Calculated properties

formula	space group	measured	functional	r2SCAN band gap without spin-orbit coupling [eV]
ordered inverse spinel zinc orthostannate	P4₁22	-	r2SCAN	2.01
ZnYNaSe₃	P2₁/m	-	r2SCAN	2.37
Pd₃CaBa₂O₆	Fmmm	-	r2SCAN	1.71
LaCN₂Cl	P2₁/m	-	r2SCAN	3.68
calcium sulfoaluminate (Ca₄Al₆O₁₂(SO₄))	I4̄	-	r2SCAN	5.13
barium telluride (BaTe)	P6₃/mmc	-	r2SCAN	1.64
ZrAgTlF₆	P312	-	r2SCAN	3.96
BaH₄Se₃	Pmc2₁	-	r2SCAN	3.47
ZnAs2	P21/c	band gap 1.05 eV (a direct gap, at an unstated temperature, from exciton absorption spectra)	r2SCAN	0.51
ScCuSe₂	P2/m	-	r2SCAN	0.61
Li₂CsP	R3̄m	-	r2SCAN	1.02
SnF₃	Fm3̄m	-	r2SCAN	3.38
C₅H₃N₃O₅	Pna2₁	-	r2SCAN	2.43
Sr4SnTe5	I4	-	r2SCAN	1.94
Sr3Te2S	I4/mmm	-	r2SCAN	2.15
Ta₆Mg₃O₁₁	P3̄m1	-	r2SCAN	0.67
monoclinic lithium sulfate	-	-	r2SCAN	6.93
Cs₂GeOSeS	C2/m	-	r2SCAN	3.03
Al₂CuNaSe₄	I4̄2m	-	r2SCAN	1.55
C6H4PbS2	P21/c	-	r2SCAN	1.38
silicon (Si)	Imma	Si (Fd-3m): band gap 1.1 eV (bulk)	r2SCAN	1.06
MgBr2	R-3m	MgBr2 (P-3m1): band gap 8.2 eV	r2SCAN	5.22
LaNaP₄O₁₂	P2₁/c	-	r2SCAN	6.10
Y3CuGeSe7	P63	-	r2SCAN	1.48